Simulation summary

According to HSEsol, the (110) surface of aluminum nitride [Fm-3m] (8.6 Å thick film) has a calculated band gap of 2.2 eV. Experimentally, bulk AlN (wurtzite, P63mc) has a band gap of 6.2 eV (298 K).
At the BLYP+D3 level, the (010) surface of AlInN₂ [Cm] (6.6 Å thick film) (remark: doubtful: it includes the strain energy of another functional's geometry) shows a surface energy of 1.9 J/m2.
At the GFN1-xTB (tight binding) level, N on the C site in Ge₇C [P-43m] (1 of 4 replaced) shows a density of states within about 0.4 eV of the Fermi level of 0.174 states/eV per atom.
At the PBEsol level, CaNaHSiO₄ [P2₁] shows a lattice constant a of 5.394 Å, a lattice constant b of 7.029 Å, a lattice constant c of 5.463 Å, a density of 2.800 g/cm³, a mean distance to the nearest neighbour of 1.632 Å and a β of the conventional cell of 116.6 °. As measured, CaNaHSiO4 (P21) has a = 5.708, b = 7.05, c = 5.469 Å (powder, diffraction, on the paper's own axes).
According to PBEsol, In₆As₃Sb₂P [P31m] has a volume of 30 Å³/atom.
According to PBEsol, AlAs [Cmc21] (under -1% of biaxial strain in the (10-10) plane) has a lattice constant a of 3.971 Å, a lattice constant b of 6.988 Å and a lattice constant c of 6.527 Å.
According to PBEsol, the (010) surface of Nb₂Ta₂HfC₅ [Cm] (8.9 Å thick film) has a work function of 3.6 eV.
According to PBEsol, the (010) surface of NiFe₄ [Fmmm] (5.9 Å thick film) has a surface energy of 2.7 J/m2.